Simulation summary

barium orthovanadate [R3̄m] by revPBE+D3 -> frequency of the highest optical mode at Γ with LO–TO splitting 908 cm-1
AuEuSb [P6₃/mmc] by revPBE+D3 -> total magnetic moment per atom 2.33 μB/atom; vs expt.: saturation moment per atom 2.273 μB (single crystal, in a saturating field, in the basal plane, Isothermal magnetization at 2 K)
gadolinium aluminate perovskite [Pnma] by B3LYP -> optical permittivity ε_opt 3.88
filled skutterudite Fe₄PrP₁₂ by revPBE+D3 -> G (polycrystalline average) 131 GPa, orientation-averaged Young's modulus 317 GPa, polycrystalline Poisson's ratio ν 0.206, elastic constant C11 371 GPa, elastic constant C12 83.8 GPa, elastic constant C13 83.8 GPa
spinel mercury chromium sulfide, based on the r2SCAN crystal structure by r²SCAN with its own U and V -> spin contribution to the Cr magnetic moment 3.08 Bohr magnetons; vs expt.: ordered moment 2.71 μB (for Cr, 4.2 K)
rutile-type ferrous fluoride by LAK -> elastic constant C33 191 GPa, elastic constant C44 34.8 GPa, elastic constant C66 80.9 GPa; vs expt.: C33 184 GPa (1.5 K)
Ru₂USi₂ [I4/mmm] by revPBE+D3 -> length of lattice vector a 4.088 Å, unit-cell edge length c 9.425 Å; vs expt.: a = 4.127 Å
ZnEu₂Ge₂OS₆ [P4̄2₁m] by optB86b-vdW (remark: in its own antiferromagnetic order) -> total magnetic moment per atom 0.00 μB/atom
chalcopyrite CdSnP2 [I-42d] by PBEsol -> optical permittivity ε_opt 13.3; vs expt.: electronic permittivity 10 (chalcopyrite)
chalcopyrite magnesium silicon phosphide, based on the r2SCAN crystal structure by G₀W₀@r²SCAN -> theoretical Eg 2.40 eV; vs expt.: band gap 2.03 eV (chalcopyrite, 298 K, pseudodirect, E perpendicular to c, photoconductivity)
Nb3Ir [Pm-3n] by r²SCAN0 -> heat of formation -0.64 eV per atom
beta-selenium tetrachloride by BLYP (remark: it relaxed far from the starting structure) -> length of lattice vector a 26.957 Å, cell parameter along the b axis 15.758 Å, unit-cell edge length c 25.378 Å, lattice parameter β 119.41 deg
chalcopyrite lithium indium telluride [I4̄2d] by HSE06+D3 -> length of lattice vector a 6.288 Å, unit-cell edge length c 12.463 Å; vs expt.: a = 6.419, c = 12.486 Å (tetragonal)
LiNO3 [R-3c] by r2SCAN -> V/N 9.5 Å3/atom
lead chlorapatite (Pb₅(PO₄)₃Cl) by r²SCAN0 -> V/N 15.1 Å3/atom; vs expt.: volume 15.14 Å³/atom (diffraction)
lime (calcia) by LDA -> static dielectric constant ε0 14.9; vs expt.: static permittivity 11.8 (NaCl type)
A-type praseodymium sesquioxide [P3̄m1] by HSE06+D3 -> V/N 15.4 Å3/atom; vs expt.: Pr2O3 (P321): volume 15.40 Å³/atom (diffraction)
Ag5SbS4 [Cmc21] by r2SCAN -> length of lattice vector a 7.790 Å, cell parameter along the b axis 12.387 Å, unit-cell edge length c 8.811 Å; vs expt.: a = 7.873, b = 12.467, c = 8.583 Å (diffraction, on the paper's own axes)
ScSI [Pmmn], geometry: r2SCAN-rVV10 by r²SCAN with its own U and V -> theoretical Eg 2.88 eV
Zr₂Ba₃S₇ [P4₂/mnm] by PBEsol -> V/N 25.9 Å3/atom; vs expt.: volume 26.32 Å³/atom (153 K, diffraction)
skutterudite cobalt triantimonide by revPBE+D3 -> elastic constant C33 210 GPa, elastic constant C44 53.7 GPa, elastic constant C66 53.7 GPa
strontium hydroxide [Pnma] by vdW-DF-cx -> heat of formation -1.90 eV per atom; vs expt.: formation enthalpy -959.4 kJ/mol (298 K)
cubic magnesium germanide by rev-vdW-DF2 -> bulk modulus 52 GPa; vs expt.: bulk modulus 54.6 GPa (single crystal, from measured single-crystal elastic constants)
niobium iron antimonide half-Heusler by LAK -> bulk modulus 166 GPa